According to PW91, Y3InN4 (Cmmm) has a computed bandgap energy of 0.85 eV.

At the HSE06@PBE level, h-BN (P63/mmc) (+1% uniaxial strain along [1-100]) shows a computed bandgap energy of 4.76 eV. Experiment gives unstrained BN (h-BN, P63/mmc) a band gap of 6.1 eV.

According to DFT-r2SCAN, Y4Sb2Te3 (P-43m) has a computed bandgap energy of 0.16 eV.

According to GW (G0W0 from PBE), Zn4Se3Te (P3m1) has a computed bandgap energy of 1.41 eV.

According to HSE06@PBE, MgGeO3 (R32) (under biaxial strain of +1.6% in the (11-20) plane) has a computed bandgap energy of 4.64 eV. Experiment gives unstrained MgGeO3 (Pbca) an optical gap of 5.68 eV (polycrystal, 295 K, diffuse reflectance).

According to RPBE, MgGe2O4 (Imma) has a computed bandgap energy of 1.21 eV.

At the GW (G0W0 from PBEsol) level, Mo2S2SeTe (P3m1) (under biaxial strain of +1% in the (0001) plane) (remark: doubtful: the step to a band edge, which was taken from another method's bands, may not hold here) shows a computed bandgap energy of 0.62 eV.

At the GW (G0W0 from PBE) level, hexagonal Y2O3 (P-3m1) shows a computed bandgap energy of 5.84 eV. Experiment gives Y2O3 (Ia-3) a band gap of 5.6 eV (approximate value).